Calculated properties

## GeO6Si2 (space group C2), point defect V(Ge)^{0}, 36-atom supercell
PBEsol results
remark: doubtful
largest single-site spin moment (m_max): 0.739 μB

## Br3Cl3CsPtRb (space group R3m)
PBE results
G_VRH: 4.89 GPa
polycrystalline Young's modulus (Hill): 12.41 GPa
elastic constant C11: 15.94 GPa
elastic constant C12: 5.70 GPa
elastic constant C13: 5.30 GPa
elastic constant C33: 16.33 GPa

## In2Ga4SeS5 (space group Cm), sheet, 1 layer
GLLB-SC results
calculated minimum vertical band gap: 3.266 eV

## NaCl-type barium sulfide, (110)-oriented surface, 9.1 Å slab
PBE0@PBE results
E_vac − E_CBM: 1.11 eV
experimental value: BaS (cubic, Fm-3m): electron affinity 0.84 eV (800 K)

## Ge3Si3N8 (space group Pm)
LDA results
heat of formation: -0.97 eV per atom

## magnesium silicon nitride (space group R-3m)
MS2 results
calculated minimum vertical band gap: 5.776 eV
experimental value: MgSiN2 (Pna21): smallest direct gap 6.35 eV (film, optical transmittance)

## CoIrSi4 (space group P4/mmm), (101)-oriented surface, 9.6 Å slab
PBE results
mean NN distance: 2.329 Å
geometric slab thickness excluding atomic radii: 7.863 Å
smallest interatomic separation: 2.272 Å

## B19 PtTi (space group Pmma), (001)-oriented surface, 19.3 Å slab
PBEsol results
specific surface energy: 1.98 J/m^2

## ordered Co2Hf0.5Zr0.5Si2 (space group C2/m), (010)-oriented surface, 7.5 Å slab
PBE results
work function Φ: 4.54 eV

## ordered Ga0.2Al0.8Sb (space group Imm2), (100)-oriented surface, 6.5 Å slab
HSE06 results
ionisation energy: 5.29 eV

## InGaAs2 (space group P3m1), neutral In vacancy (site 1 of 3), 48-atom cell
r2SCAN+D4 results
remark: doubtful: the moment doesn't fit the electron count, so bands are partly filled on this k-mesh
net spin magnetization integrated over the cell: 1.13 μB
largest single-site spin moment (m_max): 0.319 μB

## CoMnNiPd (space group Pmm2), (110)-oriented surface, 4.2 Å slab
revPBE results
electronic density of states near the Fermi level (within about 0.2 eV): 1.040 states/eV per atom
spin polarization near EF: -65.61 %
largest single-site spin moment (m_max): 3.938 μB

## beta-germanium nitride (space group P63/m), point defect V(Ge)^{0}, 28-atom supercell
MS2 results
net spin magnetization integrated over the cell: 4 μB
largest single-site spin moment (m_max): 0.620 μB

## selenium monosulfide (space group P4/mmm), (001)-oriented surface, 8.2 Å slab
LDA results
mean NN distance: 2.630 Å
geometric slab thickness excluding atomic radii: 5.525 Å
smallest interatomic separation: 2.629 Å

## CuNi (space group C2/m), (110)-oriented surface, 7.1 Å slab
PBEsol results
specific surface energy: 2.48 J/m^2

## Ba3O10PbS2 (space group Cm)
PBEsol results
electron band mass: 1.39 m_0

## niobium phosphide (space group I41md)
PBE results
volume: 16.0 Å^3/atom

## ordered CrW0.5Mo0.5N2 (space group P3m1), point defect Ti(Mo), substituted fraction x = 1/4
PBE results
unit-cell parameter a: 2.798 Å
lattice parameter c: 10.85 Å
average distance from the dopant site to its 6 nearest neighbors: 2.188 Å
volume change per atom: -0.294 %

## CoSiV (space group F-43m), point defect Vac(Co)^{0}, 24-atom supercell
PBE results
average outward breathing displacement of the defect's nearest neighbours: -0.080 Å
largest displacement of a host atom: 0.200 Å

## CoFe (space group P-6m2)
MACE-MPA-0 (machine-learned potential) results
volume: 11.6 Å^3/atom
experimental value: CoFe (Pm-3m): volume 11.66 Å³/atom (diffraction)

## 4H-PbI2 (space group P63mc), sheet, 1 layer
r2SCAN+rVV10 results
calculated minimum vertical band gap: 3.296 eV
experimental value: PbI2 (P63mc): optical gap 2.58 eV (nanostructure, 3 layers, 3 nm, 4 K, exciton photoluminescence peak wavelength)

## manganite (HMnO2), point defect Zn(Mn), 12.5% Zn doping
PBEsol results
remark: not the ground state
calculated widest gap in the density of states around EF: 0.331 eV
calculated HOMO-LUMO energy gap ΔEHL: 0.000 eV

## cadmium telluride, (110)-oriented surface, 11.7 Å slab
SevenNet-l3i5+D3(BJ) (machine-learned potential) results
specific surface energy: 0.36 J/m^2

## HgMg3O6Zn2 (space group C2)
mBJ results
calculated band gap Eg: 2.40 eV